Computed values

LDA gives K2CaC2O6 (R-3m) a calculated smallest valence-to-conduction band gap at the same k-point of 4.372 eV.
PBEsol predicts that platinum antimonide (Pt3Sb) (I4/mmm) has a calculated bandgap energy of 0.00 eV.
PET-OMAD-S (machine-learned potential) predicts that Al4P3As (Amm2) has a Debye temperature Θ_D from the average sound velocity of 462.8 K.
PBE predicts that yttrium scandium gallium nitride (YSc3GaN5) (Cm) (on the lattice of YSc3InN5) has an electron band mass of 0.33 mₑ.
PBE+D3(BJ) predicts that WPBr (P-6m2) has a length of lattice vector a of 3.167 angstrom, a c of 12.28 angstrom, a crystal density of 9.179 g/cm3 and a mean NN distance of 2.547 angstrom.
CHGNet 0.3.0 (machine-learned potential) predicts that ThB12 (Fm-3m) (-1.2% biaxial strain in the (111) plane) has a volume per atom of 8.3 Å^3/atom.
PBEsol gives potassium molybdenum fluoride (K3MoF6) (Fm-3m) (at 15 GPa) a volume per atom of 14.6 Å^3/atom.
LDA predicts that TaSbO5 (Pm) (at 12 GPa) has a length of lattice vector a of 3.684 angstrom, a lattice constant b of 3.636 angstrom and a crystal density of 7.750 g/cm3.
rigid-ion Morse (force field) gives sillimanite (Al2SiO5) (-1% uniaxial strain along [001]) a volume per atom of 10.0 Å^3/atom. Experimentally, unstrained Al2SiO5 (Pnma) has a volume of 10.37 Å³/atom (diffraction).
PBE predicts that Li2VNbO6 (R3) has a crystal density of 4.074 g/cm3, a mean NN distance of 1.853 angstrom, a length of lattice vector a of 5.101 angstrom, a c of 13.77 angstrom and a ⟨d_NN⟩ (V site, 6-fold coordination) of 1.937 angstrom.
PBE+D3(BJ) gives CaIn2Si2 (P4mm) (remark: without LO-TO splitting) a highest-frequency Γ mode without LO–TO splitting of 335 cm-1.
PBEsol predicts that potassium thallium aluminum hydride (KTlAl2H8) (Cmmm) has an electron band mass of 0.32 mₑ.
LDA gives T2-V5B2Si (+0.8% biaxial strain in the (100) plane) a DOS within ~0.4 eV of E_F of 0.497 states/eV per atom.
r2SCAN predicts that intermetallic BaK3 (Fm-3m) has a DOS within ~0.2 eV of E_F of 1.108 states/eV per atom.
PBE+D3 predicts that Ca5OTe4 (I4/mmm) has a volume per atom of 29.0 Å^3/atom.
PBE predicts that intermetallic Ni2Al5 (P63/mmc) has a length of lattice vector a of 7.850 angstrom, a c of 7.478 angstrom, a crystal density of 4.199 g/cm3 and a mean NN distance of 2.417 angstrom.
PBE predicts that B6P (R-3m) has a static dielectric constant of 7.8.
LAK gives intermetallic MoCu2Al (F-43m) (on the lattice of NiCu2Al) a DOS within ~0.2 eV of E_F of 0.350 states/eV per atom, a mean carrier speed at the Fermi energy of 5.168 10⁵ m/s and a spin polarisation near the Fermi level of -23.02 %.
HSEsol gives rutile (TiO2) (+2% uniaxial strain along [100], other dimensions held) a calculated bandgap energy of 3.28 eV. In the lab, unstrained TiO2 (rutile, P42/mnm) shows a band gap of 3.0 eV (direct).
optB88-vdW predicts that InBN2 (R3m) has a volume per atom of 10.7 Å^3/atom.
r2SCAN predicts that intermetallic TiHf (Pmm2) (on the lattice of TiNb) has a DOS within ~0.2 eV of E_F of 0.889 states/eV per atom.
PBE gives a 2D slab of zirconium tin sulfide (ZrSn2S6) (+0.5% biaxial strain in its plane) an ionization potential of 6.68 eV.
PBE+D3(BJ) gives CuGaF2Cl2 (P4mm) (on the lattice of CuAlF2Cl2) a calculated bandgap energy of 0.00 eV.
HSE06@PBE predicts that barium calcium hafnium oxide (BaCaHf2O6) (P4/mmm) (at 6 GPa) has a calculated smallest valence-to-conduction band gap at the same k-point of 5.530 eV.